First-principles data

formula & symmetry & case & expt. & functional & result \\
\hline
Pb$_4$S$_2$SeTe & #10 & (001)-plane biaxial strain: -0.5% & - & optB88-vdW & strain energy 0.332 meV atom⁻¹; ⟨σ$_∥$⟩ (tension positive) -0.355 GPa \\
Cs2PbSnCl6 & P4/mmm & on the lattice of Cs2PbSnBr6 & - & HSE06@PBE & computed band gap E$_g$ 2.7 eV \\
TiSSe & - & sheet & - & LDA & work function Φ 5.7 eV \\
AlInPSb & #25 & using the GaAlPSb cell parameters & - & PBE & computed band gap E$_g$ 0.5 eV \\
VCo$_2$Ca$_7$O$_{12}$ & #155 & - & - & PBE+U & net magnetization 0.0 μB per atom \\
LiSbSe2 & Fddd & - & - & r2SCAN & volume 23 Å^3/atom \\
Ru$_2$Pb$_2$O$_5$ & #123 & - & - & PBEsol & calculated density 9.616 g/cc; avg. NN distance r$_{NN}$ 2.113 Å; length of lattice vector a 5.453 Å; lattice constant c 4.046 Å; mean first-shell distance at the Ru site 1.947 Å \\
NaCl-type SmO & - & P = 12 GPa & SmO (rock salt, Fm-3m): a = 4.943 Å (phase prepared at high pressure) & PBE & length of lattice vector a 4.882 Å; calculated density 9.499 g/cc; avg. NN distance r$_{NN}$ 2.441 Å; shortest Sm–neighbor distance in the first coordination shell 2.441 Å; distance from samarium to the furthest atom in its first coordination sphere 2.441 Å; ΔV/V -8.908 % \\
Bi$_3$In$_5$ & #160 & - & - & PBE & volume 31 Å^3/atom \\
SiGe5N8 & Pm & +0.75% uniaxial strain along [001] & - & r²SCAN+D3(BJ)-ATM & strain energy 0.506 meV atom⁻¹; uniaxial stress (tension positive) 1.820 GPa \\
BaAl2B2O7 & R32 & - & - & PBEsol & enthalpy of formation -2.9 eV per atom \\
GaTaO4 & P3121 & - & GaTaO4 (P2/c): band gap 4.61 eV (powder, diffuse reflectance) & TPSS & computed band gap E$_g$ 5.1 eV \\